Calculated properties

Q: What does LDA give for Rb₂CsScF₆ in No. 87 (remark: doubtful: it includes the strain energy of another functional's geometry)?
A: The formation energy from the elements is -3.45 eV per atom.

Q: What does SevenNet-0 (machine-learned potential) give for a two-dimensional structure of titanium disulfide?
A: The formation energy from the elements is -1.30 eV per atom.

Task: estimate the PBEsol result for FePCl in No. 31.
Answer: formation energy from the elements -0.50 eV per atom

Q: What does PBE give for InBPAs in No. 156?
A: The formation energy from the elements is 0.31 eV per atom.

Task: estimate the r²SCAN result for CrRu3Si4 in R3 (remark: doubtful: it includes the strain energy of another functional's geometry).
Answer: formation energy from the elements -0.55 eV per atom

Q: What does PBEsol give for normal spinel zinc orthostannate (remark: doubtful: it includes the strain energy of another functional's geometry)?
A: The formation energy from the elements is -1.49 eV per atom.

Task: estimate the WC result for InGaSe₃ in No. 194 (remark: doubtful: it includes the strain energy of another functional's geometry).
Answer: formation energy from the elements -0.41 eV per atom

Q: What does BLYP give for ordered Cd₀.₅Zn₀.₅S in No. 115?
A: The formation energy from the elements is -0.83 eV per atom.

Q: What does PBEsol give for BaSrHfSnO₆ in No. 216?
A: The formation energy from the elements is -2.89 eV per atom.

Q: What does r²SCAN give for KCdWNbO₆ in No. 216?
A: The formation energy from the elements is -2.24 eV per atom.

Task: estimate the PBEsol result for BaSrAl2As2 in Pm.
Answer: formation energy from the elements -0.62 eV per atom

Q: What does RPBE give for MnFe₇ in No. 65 (remark: doubtful: it includes the strain energy of another functional's geometry)?
A: The formation energy from the elements is 0.12 eV per atom.

Task: estimate the PBE+D3(BJ) result for ScAsSe₂Te in No. 160.
Answer: formation energy from the elements -0.88 eV per atom

Task: estimate the PBE result for HfZrTi₂Si₈ in No. 8.
Answer: formation energy from the elements -0.58 eV per atom

Task: estimate the r²SCAN result for titanium aluminide in No. 156.
Answer: formation energy from the elements -0.11 eV per atom
In experiments on TiAl (L10 (γ), P4/mmm), the formation enthalpy is -75.3 kJ/mol (298 K).

Task: estimate the MACE-MPA-0 (machine-learned potential) result for PtCoSi₄ in No. 166.
Answer: formation energy from the elements -0.46 eV per atom

Task: estimate the PBE result for Au₂InSb in No. 11.
Answer: formation energy from the elements -0.12 eV per atom

Task: estimate the PBEsol result for ordered Ga₀.₈Al₀.₂Sb in No. 82.
Answer: formation energy from the elements -0.12 eV per atom

Q: What does MACE-MPA-0 (machine-learned potential) give for CrFe₂CoNi₈ in No. 123?
A: The formation energy from the elements is -0.04 eV per atom.

Q: What does PBEsol give for Ti₂PdZn in No. 123?
A: The formation energy from the elements is -0.35 eV per atom.

Task: estimate the PBE result for Ag₂TaAsO₆ in No. 148.
Answer: formation energy from the elements -1.28 eV per atom

Task: estimate the PBE result for Sr₂ScS₃F in No. 107.
Answer: formation energy from the elements -2.29 eV per atom

Q: What does WC give for BeSiN2 in P-6m2 (remark: doubtful: it includes the strain energy of another functional's geometry)?
A: The formation energy from the elements is -0.19 eV per atom.

Q: What does PET-OMat-S (machine-learned potential) give for PtFe in No. 12?
A: The formation energy from the elements is -0.19 eV per atom.
In the lab, PtFe (P4/mmm) shows a formation enthalpy of -45.9 kJ/mol, or -0.238 eV per atom (give or take 0.02).

Q: What does PBEsol give for Ti₂CS in No. 194?
A: The formation energy from the elements is -1.39 eV per atom.

Task: estimate the PBE+U result for YBi3Cr4O14 in R-3m.
Answer: formation energy from the elements -2.13 eV per atom

Q: What does r2SCAN+rVV10 give for Sr₂SnGeF₈ in No. 99?
A: The formation energy from the elements is -3.30 eV per atom.

Task: estimate the PET-OMat-S (machine-learned potential) result for WVS₂Te₂ in No. 187 (remark: doubtful: it includes the strain energy of another functional's geometry).
Answer: formation energy from the elements -0.45 eV per atom

Q: What does PET-OMAD-S (machine-learned potential) give for Ta₅P₆ in No. 193?
A: The formation energy from the elements is -0.63 eV per atom.

Q: What does r²SCAN give for ordered Sn₀.₂₅Ge₀.₇₅Se in No. 65 (remark: doubtful: it includes the strain energy of another functional's geometry)?
A: The formation energy from the elements is -0.20 eV per atom.

Q: What does PET-OMAD-S (machine-learned potential) give for Au₈S in No. 71 (started as Immm)?
A: The formation energy from the elements is 0.25 eV per atom.

Task: estimate the MACE-MPA-0 (machine-learned potential) result for NiAs-type chromium antimonide (started as Pnma).
Answer: formation energy from the elements 0.09 eV per atom
Experiment gives it a formation enthalpy of -5.999 kJ/mol (powder, 298 K, high-temperature direct synthesis calorimetry).